First-principles data

At the r2SCAN level, orthorhombic Bi$_{2}$Ti$_{4}$Sb$_{5}$As (Amm2) (biaxial ε$_{∥}$ = -2.4%, (010) plane) shows a volume of 21.1 Å³ per atom. In experiments on Sc2Te3 (Fddd) at ambient pressure, the volume is 29.41 Å³/atom (298 K, diffraction). At the PET-OMAD-S (machine-learned potential) level, monoclinic scandium telluride (Sc$_{2}$Te$_{3}$) (C2/c) (at a pressure of 6 GPa) shows a volume of 25.5 Å³ per atom. According to PBEsol, monoclinic LiHSe (Cc) has a volume of 17.5 Å³ per atom. According to r2SCAN, trigonal V$_{2}$WSiC$_{4}$ (P3m1) has a volume of 11.4 Å³ per atom. When NiAl (Pm-3m) is measured, the volume is 11.96 Å³/atom (diffraction). At the r2SCAN level, orthorhombic NiAl intermetallic (Pmmn) shows a volume of 12.2 Å³ per atom. According to HSE06, RuPd2NiGe2 (P-4m2) (+0.5% uniaxial strain along [001]) has a volume of 14.3 Å³ per atom. At the r2SCAN+D3(BJ) level, triclinic IBrCl$_{2}$ (P$\bar{1}$) (at a pressure of 2 GPa) shows a volume of 28.2 Å³ per atom. At the r2SCAN level, rhombohedral InCdPS (R3m) shows a volume of 25.6 Å³ per atom. At the OFR2 level, tetragonal strontium palladium silicide (SrPdSi$_{3}$) (I4mm) shows a volume of 18.4 Å³ per atom. According to HISS, monoclinic Ge$_{5}$C (P2$_{1}$) (uniaxial strain ε = +3% along [010]) (remark: doubtful: it relaxed to a cell whose proportions differ from the given one's by over 8%) has a volume of 17.2 Å³ per atom. At the PBEsol level, CdGeN2 (I-42d) (+1.6% biaxial strain in the (001) plane) shows a volume of 13.1 Å³ per atom. According to r2SCAN+D3(BJ), LuHTeSe (Pm) has a volume of 25.7 Å³ per atom. When PtTe2 (P-3m1) is measured, the volume is 24.43 Å³/atom (diffraction). According to optB88-vdW, 1T-PtTe$_{2}$ has a volume of 25.9 Å³ per atom. At the r2SCAN-L level, Pd2Ag2Ga (Fmmm) shows a volume of 16.0 Å³ per atom. At the r2SCAN level, triclinic ordered Mo$_{0.8}$W$_{0.2}$ (P$\bar{1}$) shows a volume of 15.7 Å³ per atom. At the SevenNet-l3i5 (machine-learned potential) level, rhombohedral ordered Ba$_{0.5}$Ca$_{0.5}$S (R$\bar{3}$m) shows a volume of 28.3 Å³ per atom.